Nb7 Ru1 in #229, +3% uniaxial strain along [001]; r2SCAN+SOC; mean atomic volume 17 Å³/atom
Ru1 S3 Sr1 in #62; HSE06 (remark: doubtful); mean atomic volume 20 Å³/atom
Ni9 Sn2 Zn1 in #123; PBEsol; mean atomic volume 12 Å³/atom
As2 Se3 in #12; r2SCAN+D3(BJ); mean atomic volume 24 Å³/atom; vs measured: volume = 23.13 Å³/atom (diffraction)
Ge4 Pt2 Ta3 Zr1 in #2; PET-OMAD-S (machine-learned potential); mean atomic volume 17 Å³/atom
Fe2 Ni2 Pt3 in #8; r²SCAN; mean atomic volume 13 Å³/atom
Ag3 In2 in #70; PBEsol; mean atomic volume 19 Å³/atom
GeSi5 in P3m1, -2.4% uniaxial strain along [11-20]; PBEsol; mean atomic volume 20 Å³/atom